When rhombohedral Y₄Te₃S [R3̄m, rhombohedral] is calculated with r2SCAN+rVV10, the volume is 26.9 Å³/atom.

When triclinic Nb₁₄Cu₃S₂₄ [P1, triclinic] is calculated with r²SCAN, the volume is 18.3 Å³/atom.

We ran r2SCAN+U on monoclinic Ge₂VO₆ [P2₁/c, monoclinic] and found that its volume is 12.4 Å³/atom.

We ran r2SCAN+rVV10 on Ba6Bi2PS [P21/c] and found that its volume is 42.0 Å³/atom.

We ran r²SCAN on orthorhombic Cu₃AgS₂ [Ibam, orthorhombic] and found that its volume is 19.0 Å³/atom.

When rhombohedral ZrHf₄ [R3̄m, rhombohedral] is calculated with r²SCAN, the volume is 22.6 Å³/atom.

When triclinic AlMo₂Ge₃ [P1, triclinic] is calculated with r²SCAN, the volume is 14.9 Å³/atom.

When trigonal AlAuNiZr [P3̄m1, trigonal] is calculated with r²SCAN, the volume is 16.5 Å³/atom.

When trigonal PuNp₂Ba₃O₉ [P3̄m1, trigonal] is calculated with r2SCAN+U, the volume is 17.4 Å³/atom.

When tetragonal Zn₂Ni₉Sc [P4/mmm, tetragonal] is calculated with r²SCAN, the volume is 11.5 Å³/atom.

We ran r2SCAN+rVV10 on monoclinic IrInSe₃ [C2/m, monoclinic] and found that its volume is 23.8 Å³/atom.

When Fr2SbBr6 [Fm-3m] is calculated with r2SCAN+rVV10, the volume is 35.8 Å³/atom.

When orthorhombic PdNiO₃ [Imm2, orthorhombic] is calculated with r2SCAN+U, the volume is 11.0 Å³/atom.

We ran r²SCAN on monoclinic NiCa₂H₄ [C2/c, monoclinic] and found that its volume is 12.7 Å³/atom.

When Na5SrBr7 [Cmcm] is calculated with r2SCAN+rVV10, the volume is 27.1 Å³/atom.

When cubic Zr₄As₃ [I4̄3d, cubic] is calculated with r²SCAN, the volume is 19.4 Å³/atom.

When triclinic C₁₈H₄₆Cl₂N₂O₂Si₂ [P1̄, triclinic] is calculated with r2SCAN+rVV10, the volume is 8.6 Å³/atom.

When Na6CuF8 [I4/mmm] is calculated with r2SCAN+U, the volume is 12.8 Å³/atom.

When Cr2Co3Ir3 [Amm2] is calculated with r²SCAN, the volume is 12.8 Å³/atom.

Experimentally, MnSO4 (Cmcm) has a volume of 12.09 Å³/atom (diffraction). When MnSO4 [Cmcm] is calculated with r2SCAN+U, the volume is 12.1 Å³/atom.

When Na4TbY3S8 [R-3m] is calculated with r²SCAN, the volume is 22.7 Å³/atom.

When tetragonal Sn₄Al₃AgBa₂ [P4̄m2, tetragonal] is calculated with r²SCAN, the volume is 27.2 Å³/atom.

We ran r2SCAN+rVV10 on rhombohedral CdK₄P₂ [R3̄m, rhombohedral] and found that its volume is 35.4 Å³/atom.

When InSbO4 [Cmmm] is calculated with r²SCAN, the volume is 12.3 Å³/atom.

When MoRh2Pd [Pmmn] is calculated with r²SCAN, the volume is 14.3 Å³/atom.

We ran r²SCAN on tetragonal Pt₄PdSb₂ [P4/mmm, tetragonal] and found that its volume is 17.7 Å³/atom.

When monoclinic SiBr₂F₁₀ [P2₁/c, monoclinic] is calculated with r2SCAN+rVV10, the volume is 13.7 Å³/atom.

We ran r²SCAN on orthorhombic SnSc₂As [Cmcm, orthorhombic] and found that its volume is 22.3 Å³/atom.

When hexagonal In₃Pt₂Y₃ [P6̄2m, hexagonal] is calculated with r²SCAN, the volume is 23.3 Å³/atom.

We ran r²SCAN on tetragonal Pt₄RhCa₂Ge₃ [P4̄m2, tetragonal] and found that its volume is 18.3 Å³/atom.

When monoclinic NpAu₂Br₆ [C2/c, monoclinic] is calculated with r2SCAN+rVV10, the volume is 31.9 Å³/atom.

When Ca2Ir2Sn3 [C2/m] is calculated with r²SCAN, the volume is 22.4 Å³/atom.